When In2AlN3 (I-4m2) (+1.5% biaxial strain in the (001) plane) is calculated with HSE06 hybrid DFT, the theoretical band gap is 1.53 eV.
We ran HSE06 hybrid DFT on Y3Sc2InN6 (C2/m) and found that its theoretical band gap is 1.67 eV.
When delafossite PdCoO2 is calculated with HISS, the density of states within about 0.2 eV of the Fermi level is 0.066 states/eV per atom.
When NbPt2Se3Te3 (P3m1) is calculated with rVV10, the lowest optical phonon at the zone centre (negative if imaginary) is 22.64 cm⁻¹.
When Zr4InO2S (P-6m2) is calculated with DFT (PBEsol), the bulk modulus is 159 GPa.
When tellurium disulfide (R-3m) (-3% biaxial strain in the (0001) plane) is calculated with DFT-LDA, the lowest optical phonon at the zone centre (negative if imaginary) is 124.2 cm⁻¹.
We ran BEEF-vdW on NbZnI4 (C2/m) and found that its volume is 35.8 Å³ per atom.
When AcOH (R-3m) is calculated with AM05, the volume is 17.3 Å³ per atom.
We ran TASK on ordered Cs0.5Rb0.5CaAs (P4mm) and found that its hole mass (harmonic mean over directions) is 1.234 m_e.
We ran sX-LDA on LaPtAl3 (I4mm) (on the lattice of SrPtAl3) and found that its theoretical band gap is 0.00 eV.
We ran vdW-DF2 on manganese thiochromite (P-1) and found that its net magnetic moment is 0.00 μB per atom. When MnCr2S4 (Fd-3m) is measured, the saturation moment per atom is 0.1757 μB (single crystal, 1.8 K, SQUID magnetometry).
When ordered Ga0.75Al0.25As0.75Sb0.25 (R3m) (+1.2% shear strain between [0001] and [1-100]) is calculated with GFN1-xTB (tight binding), the lowest optical phonon at the zone centre (negative if imaginary) is 13.69 cm⁻¹.
We ran r2SCAN meta-GGA on Ti2Co2Al (Immm) and found that its density of states within about 0.2 eV of the Fermi level is 0.594 states/eV per atom.
We ran r2SCAN meta-GGA on rhombohedral BaTiO3 (R3m) (+0.75% uniaxial strain along [11-20]) (remark: without LO-TO splitting) and found that its highest zone-center phonon frequency is 543 cm⁻¹. Experiment gives unstrained BaTiO3 (R3m) a highest zone-centre phonon of 522 cm⁻¹ (single crystal, Raman scattering).
When ZrMoZn4 (F-43m) is calculated with r2SCAN meta-GGA, the density of states within about 0.2 eV of the Fermi level is 0.407 states/eV per atom, the Drude plasma energy (mean over directions) is 2.313 eV and the resistivity times mean free path, ρλ (mean over directions) is 28.50 10⁻¹⁶ Ω m².
When In4Ge2TeS (I-4) is calculated with evGW0@r²SCAN, the theoretical band gap is 0.39 eV.